Calculated properties

Ti$_2$NiSi (I$\bar{4}$m2), on the lattice of Mn2NiSi by revPBE => computed energy band gap 0.0 eV
BiSb (P4/mmm), started as Pm by PBEsol => formation energy per atom 0.0 eV/atom
Zn$_4$Se$_3$S (Pm$\bar{3}$m) by LDA => cell volume per atom 17 Å^3/atom
ZrSiCSn (P3m1) by r²SCAN => cell volume per atom 19 Å^3/atom
Mo2Se3Te (P3m1), -0.75% biaxial strain in the (0001) plane by PET-OMat-S+D3(BJ) (machine-learned potential) => E(ε) − E(0) 1.465 meV/atom, half-trace of the in-plane stress tensor (compression negative) -1.528 GPa
YNbO4 (P2/c) by WC => formation energy per atom -3.3 eV/atom
fcc Ir (Fm$\bar{3}$m) by PET-OMat-S (machine-learned potential) => cell volume per atom 15 Å^3/atom [experiment: volume 14.15 Å³/atom (diffraction)]
CePdGa$_6$ (P4/mmm), -3% biaxial strain in the (100) plane, other dimensions held by r²SCAN => mean nearest-neighbour distance 2.541 Å, minimum distance from Pd to its nearest neighbors 2.502 Å, longest Pd–neighbour distance in the first coordination sphere 2.533 Å
HfTiIr4 (F-43m) by PBEsol => DOS within ~0.2 eV of E$_F$ 1.047 states/eV per atom
Zr3Ti3Hg2 (R32), +2% biaxial strain in the (10-10) plane, other dimensions held by PET-OMat-S (machine-learned potential) => E(ε) − E(0) 11.89 meV/atom, half-trace of the in-plane stress tensor (compression negative) 4.555 GPa
cubic InP (F$\bar{4}$3m), +1% uniaxial strain along [111] by GFN1-xTB (tight binding) => cell volume per atom 27 Å^3/atom [experiment: unstrained InP (F-43m): volume 25.41 Å³/atom (diffraction)]
ZnTe (F-43m), +0.5% biaxial strain in the (001) plane by PBE => E(ε) − E(0) 0.225 meV/atom, half-trace of the in-plane stress tensor (compression negative) 0.305 GPa